Computed values

Compound & Symmetry & Theory & Remark & Result & measured \\
\hline
Sr3Fe2O5 & Immm & DFT (r2SCAN) & - & largest atomic moment 3.30 μB; magnetisation 0.00 T; lead of parallel spins over the best other order -120.8 meV per magnetic atom & ordered moment 2.76 μB (for Fe, 1.4 K, neutron powder diffraction) \\
LaMnSb$_{2}$ & P4/nmm & r²SCAN+rVV10 & the magnetic order is undecided & largest atomic moment 4.15 μB; magnetisation 0.00 T; size of the spin polarisation at Fermi level 0.00 %; lead of parallel spins over the best other order -1 meV per magnetic atom & - \\
Ag$_{3}$Sb$_{4}$Te$_{8}$ & P2/m & r²SCAN+rVV10 & - & largest atomic moment 0.15 μB; magnetisation 0.00 T; size of the spin polarisation at Fermi level 31 % & - \\
Ag$_{3}$O$_{4}$ & P2$_{1}$/c & DFT (r2SCAN) & the magnetic order is undecided & largest atomic moment 0.12 μB; magnetisation 0.08 T; size of the spin polarisation at Fermi level 19 %; lead of parallel spins over the best other order 3 meV per magnetic atom & - \\
Cd31Be8RuTe40 & P1 & r²SCAN+rVV10 & - & largest atomic moment 2.48 μB; magnetisation 0.00 T; lead of parallel spins over the best other order -1 meV per magnetic atom & - \\
V$_{2}$AlN & P6$_{3}$/mmc & DFT (r2SCAN) & - & largest atomic moment 0.72 μB; magnetisation 0.00 T; size of the spin polarisation at Fermi level 0.00 %; lead of parallel spins over the best other order -14.1 meV per magnetic atom & - \\
NbMnCo$_{4}$ & F$\bar{4}$3m & DFT (r2SCAN) & - & largest atomic moment 3.64 μB; magnetisation 1.46 T; size of the spin polarisation at Fermi level 34 %; lead of parallel spins over the best other order 76 meV per magnetic atom & - \\
Y3Co & Pnma & DFT (r2SCAN) & - & largest atomic moment 0.99 μB; magnetisation 0.00 T; size of the spin polarisation at Fermi level 0.00 %; lead of parallel spins over the best other order -19 meV per magnetic atom & - \\